| Crystal | Space group | System | Theory | Remark | Result | experiment |
|---|---|---|---|---|---|---|
| alpha-cristobalite silicon dioxide | P4$_{1}$2$_{1}$2 | +2% uniaxial deformation along [001], cell otherwise fixed | non-SCC DFTB (tight binding) | without LO-TO splitting | highest zone-center phonon 1186 cm-1 | unstrained SiO2 (P41212): highest zone-centre phonon = 1196 cm⁻¹ (powder, infrared spectroscopy) |
| SnPbGe$_{2}$Se$_{4}$ | Pm | +2.25% equibiaxial strain in (001) | rVV10 | - | lattice constant a 4.625 Å; lattice constant b 4.242 Å; lattice constant c 11.52 Å; density 5.782 g/cm³; mean distance to the nearest neighbour 2.726 Å; shortest distance from Se to its first shell of neighbours 2.579 Å | - |